Simulation summary

According to r²SCAN, Nb substituting for Ga in FeCo2Ga [Fm-3m] (1 in 8) has an a of 5.710 Å, a doped-site bond distance d_avg, averaged over the 8 nearest neighbours of 2.484 Å and a lattice volume change on a per-atom basis of 2.041 %. At the r²SCAN level, CaAg3Ga3 [P21/m] shows an a of 6.830 Å, a lattice parameter b of 4.385 Å, a unit-cell parameter c of 9.516 Å, a density of 7.149 g/cm³, an average nearest-neighbor distance of 2.700 Å and a cell angle beta (conventional cell) of 111.0 degrees. According to r²SCAN, the point defect Bi_S (next to 4 Cd) in Cd₅HgS₆ [No. 3] (substituted fraction x = 1/12) has an a of 5.891 Å, a lattice parameter b of 5.910 Å, a unit-cell parameter c of 9.587 Å, a doped-site bond distance d_avg, averaged over the 4 nearest neighbours of 2.816 Å and a lattice volume change on a per-atom basis of 3.231 %. According to PBEsol, cubic Laves phase terbium dialuminide has an a of 7.775 Å. Measurements on it find a = 7.87 Å. At the r2SCAN+D3(BJ) level, Nb₂MoVS₈ [No. 187] shows an a of 3.257 Å and a unit-cell parameter c of 24.38 Å. According to r²SCAN, the point defect In_Cd (next to 3 S and 1 Te) in Mg₃Cd₃STe₅ [No. 156] (substituted fraction x = 1/12) has an a of 4.542 Å, a unit-cell parameter c of 22.13 Å, a doped-site bond distance d_avg, averaged over the 4 nearest neighbours of 2.802 Å and a lattice volume change on a per-atom basis of 0.562 %. According to r²SCAN, Bi substituting for Pt in orthorhombic PtSi [Pnma] (1 in 16) has an a of 5.844 Å, a lattice parameter b of 3.655 Å, a unit-cell parameter c of 5.932 Å, a doped-site bond distance d_avg, averaged over the 10 nearest neighbours of 2.947 Å and a lattice volume change on a per-atom basis of 5.095 %. At the PBEsol level, Fe₂Co₅Ni₃ [No. 156] shows an a of 2.451 Å and a unit-cell parameter c of 20.09 Å. At the HSE06 level, α-BaZrP2O8 [C2/m] shows an a of 8.658 Å, a lattice parameter b of 5.319 Å and a unit-cell parameter c of 7.919 Å. In the lab, it shows a = 8.563, b = 5.308, c = 7.896 Å (298 K, powder X-ray diffraction, on the paper's own axes). At the r²SCAN level, Au substituting for Ru in SrRuIr2Ga4 [R-3m] (1 in 4) shows an a of 4.231 Å, a unit-cell parameter c of 27.63 Å, a doped-site bond distance d_avg, averaged over the 8 nearest neighbours of 2.671 Å and a lattice volume change on a per-atom basis of 1.023 %. According to r²SCAN, the point defect Zn_In in Sc₃In₂Al₂N₇ [No. 166] (with 25% zinc) has an a of 3.117 Å, a unit-cell parameter c of 53.45 Å, a doped-site bond distance d_avg, averaged over the 6 nearest neighbours of 2.215 Å and a lattice volume change on a per-atom basis of -1.595 %. At the r²SCAN level, the point defect Pb_Nb (5-fold site) in gamma-Nb₄N₃ (substituted fraction x = 1/20) shows an a of 4.435 Å, a unit-cell parameter c of 8.640 Å, a doped-site bond distance d_avg, averaged over the 5 nearest neighbours of 2.519 Å and a lattice volume change on a per-atom basis of 2.091 %. According to PBEsol, the point defect Ba_Cs in CsVS₃ [No. 2] (with 25% barium) has an a of 5.760 Å, a lattice parameter b of 7.160 Å, a unit-cell parameter c of 7.377 Å, a doped-site bond distance d_avg, averaged over the 8 nearest neighbours of 3.307 Å and a lattice volume change on a per-atom basis of -4.164 %. At the r²SCAN level, Ca₅Sn₂Sb [No. 69] shows an a of 11.52 Å, a lattice parameter b of 11.52 Å and a unit-cell parameter c of 15.08 Å. According to r²SCAN, the point defect Ag_W in triclinic cupric tungstate (substituted fraction x = 1/4) (remark: not the ground state) has an a of 4.608 Å, a lattice parameter b of 4.941 Å, a unit-cell parameter c of 5.751 Å, a doped-site bond distance d_avg, averaged over the 6 nearest neighbours of 2.068 Å and a lattice volume change on a per-atom basis of -2.558 %. At the r²SCAN level, Na substituting for Sr (next to 3 Au and 4 Cu) in Sr2AuCu [P21/m] (1 in 16) shows an a of 6.148 Å, a lattice parameter b of 4.505 Å, a unit-cell parameter c of 8.771 Å, a doped-site bond distance d_avg, averaged over the 7 nearest neighbours of 3.284 Å and a lattice volume change on a per-atom basis of -0.974 %.